r²SCAN+rVV10 predicts that Li4Hf3S8 (R-3m) has an electron band mass of 0.59 m₀.
r²SCAN gives HgTi3N2 (P6_3/mmc) a density of 8.17 g/cm^3, a decomposition energy (negative if stable) of 17 meV/atom, an E_coh per atom of 5.41 eV/atom and a N(E_F) of 0.26 per eV per atom.
r²SCAN+rVV10 gives B2 ScZn (Pm-3m) a modulus of rigidity (G) of 52 GPa and a Young modulus of 130 GPa.
HSE06 gives ordered Mg0.8Cd0.2S (I-4m2) a theoretical E_g (direct) of 3.74 eV.
an optimally tuned hybrid with spin-orbit coupling gives HgZn4Te5 (R3m) a theoretical E_gap of 1.38 eV.
r²SCAN+rVV10 predicts that the (112) surface of RaTaO2N (P4/mmm) has a surface energy per unit area of 1.30 J/m2.
r²SCAN predicts that InAl2P3 (Cc) has a density of 3.28 g/cm^3, a decomposition energy (negative if stable) of 3 meV/atom and an E_coh per atom of 3.91 eV/atom.
r²SCAN+U gives GdWO4Cl (C2/m) (remark: the magnetic order is undecided) a total magnetic moment per atom of 0.00 Bohr magnetons per atom.
r²SCAN gives Fe3GaAl2 (P4/mmm) a K_0 of 141 GPa.
r²SCAN predicts that HoGeSi (Cmcm) has an E_f of -0.61 eV/atom.
GGA-PBEsol predicts that perovskite PrScO3 has a PBEsol energy gap between non-f states at the valency found in the Hubbard-I limit of 4.3 eV.
RPBE gives the (001) surface of Rb3Sn4 (Immm) (remark: relaxed again to a volume 10% larger than its try's) an E_ad of H using RPBE of 0.11 eV, an OH adsorption energy using the revised PBE functional of Hammer, Hansen and Nørskov of -0.43 eV and a RPBE adsorption energy difference ΔE_H − ΔE_OH of 0.53 eV.
RPBE predicts that the (102) surface of CaIrAl4Si2 (P4/mmm) (remark: on (102), next to Al and Si) has a RPBE energy barrier for dissociative chemisorption of N2(g) of 1.95 eV.
G0W0 from r²SCAN, with the vacuum from r²SCAN gives the (100) surface plane of cubic CaTa2O6 (remark: the crystal distorts in a learned potential) an ionization energy (G0W0) of 8.04 eV and a depth of the G0W0 quasiparticle conduction band edge below the vacuum level of 3.69 eV.
r²SCAN+rVV10 predicts that white tin (Sn) (spin-unpolarized) has a V/N of 27.1 Å³ per atom. In the lab, Sn (I41/amd) shows a volume of 27.06 Å³/atom (298 K, diffraction).
r²SCAN+rVV10 gives the (100) surface plane of BiSc3Te2 (Cmcm) a work function φ of 3.43 eV.
r²SCAN predicts that the (010) surface plane of BaRh3Si2 (Imma) has a work function φ of 2.36 eV.
r²SCAN+rVV10 predicts that RbAlI3 (P2_1/c) has a K_0 of 10 GPa.
revTPSS gives MnNi4 (Cmmm) a V/N of 10.8 Å³ per atom.
HSE06 predicts that LaSb3O9 (Cmcm) has a theoretical E_gap of 3.56 eV.
RPA, on RPBE's structures predicts that the (110) surface plane of TaMo4Si3 (I4/mcm) (sites: 2) has an E_ads^RPA(CO) of -1.97 eV.
r²SCAN predicts that CoPdSi (Pnma) has a modulus of rigidity (G) of 76 GPa and a Young modulus of 203 GPa.
r²SCAN predicts that HfTiRe (Imma) has a density of 12.99 g/cm^3, a decomposition energy (negative if stable) of -32 meV/atom, an E_coh per atom of 6.57 eV/atom and a N(E_F) of 1.03 per eV per atom.
r²SCAN+rVV10 predicts that NiHg7As8P8 (P1) has a density of 6.43 g/cm^3, a decomposition energy (negative if stable) of 160 meV/atom and an E_coh per atom of 2.52 eV/atom.
r²SCAN+rVV10 gives the (10-14) surface plane of Sc16O15 (R-3m) a surface energy per unit area of 1.33 J/m2.
r²SCAN predicts that Ag6ZnSn (Pmm2) has a K_0 of 95 GPa.
r²SCAN+rVV10 predicts that SrCoOS (P63mc) has a K_0 of 74 GPa.
r²SCAN+rVV10 gives K4CaBr6 (R-3c) a total magnetic moment per atom of 0.00 Bohr magnetons per atom.
evGW0 predicts that Mg3In2Cl8 (C2/m) has a theoretical E_gap of 6.16 eV.
the study of doping limits (r²SCAN+rVV10, against HSE06's band edges) gives Bi2SeS2 (R-3m) an n-type pinning energy below the CBM of -0.183 eV and a p-type doping limit above the VBM of 0.37 eV.
r²SCAN gives CsIO3 (R3m) a V/N of 20.6 Å³ per atom. Experiment gives it a volume of 20.37 Å³/atom (296 K, diffraction).
PBEsol against the same mixture relaxed again predicts that MgTiRh (P4/nmm) (compare: mixture) has a formation energy with respect to competing phases (PBEsol) of -10 meV/atom.